Simulation summary

PBEsol run on Rh5Sn3 (space group Cmmm), -1.2% biaxial strain in the (001) plane finished: calculated E_g = 0.00 eV
SCAN+rVV10 run on CaLiAs (space group No. 187) finished: directionally averaged hole effective mass (harmonic mean) = 0.734 m_0
LDA run on Sc5Ni (space group No. 12), under 8 GPa finished: near-Fermi-level density of states (DOS, window half-width ≈ 0.2 eV) = 1.220 states/eV per atom
r2SCAN+rVV10 run on CrMn2I6 (space group No. 12), (001) plane strained biaxially by -0.5% finished: maximum local spin moment = 4.476 μB, strain-induced change in total energy = 0.370 meV per atom, average in-plane stress (tensile positive) = -0.322 GPa
MACE-MPA-0 (machine-learned potential) run on MnPt9Au2 (space group No. 123), (100) in-plane biaxial strain of +1.5%, no out-of-plane cell relaxation finished: strain-induced change in total energy = 9.470 meV per atom, average in-plane stress (tensile positive) = 6.139 GPa
r2SCAN run on LaAg5Se4 (space group C2/m), -1.6% biaxial strain in the (100) plane finished: maximum first-shell bond length around lanthanum = 3.069 angstrom, out-of-plane strain normal to (100) = 1.726 %
HSE06 run on KHgCl3 (space group No. 221) (remark: doubtful) finished: calculated E_g = 0.52 eV
r2SCAN run on YbFe2O4 (space group No. 166) (remark: 4f levels left out) finished: calculated E_g = 0.00 eV [measured: YbFe2O4 (R-3m): optical gap 0.1 eV (approximate, linear extrapolation of absorption coefficient, ~50 nm film on YSZ (111), optical absorption edge extrapolation)]
r2SCAN run on Zr2Cr2CN3 (space group No. 44), AFM, alternating (001) planes finished: near-Fermi-level density of states (DOS, window half-width ≈ 0.4 eV) = 0.369 states/eV per atom, maximum local spin moment = 1.591 μB
r2SCAN run on Al3B4Sb5As2 (space group No. 44) finished: near-Fermi-level density of states (DOS, window half-width ≈ 0.4 eV) = 0.057 states/eV per atom
TM run on Cd5Sn3 (space group No. 123) (remark: doubtful: the cell isn't fully relaxed) finished: near-Fermi-level density of states (DOS, window half-width ≈ 0.2 eV) = 0.409 states/eV per atom
HSE06+D3 run on C20H24N4O10 (space group No. 2), under 1.5 GPa finished: lattice constant a = 7.763 angstrom, length of lattice vector b = 12.15 angstrom, unit cell dimension c = 12.37 angstrom, density = 1.613 g/cc, average nearest-neighbour interatomic distance = 1.143 angstrom, shortest H nearest-neighbour distance = 0.982 angstrom [measured: C20H24N4O10 (P-1): a = 7.981, b = 12.549, c = 12.711 Å (single crystal, 90 K, single-crystal X-ray diffraction, on the paper's own axes)]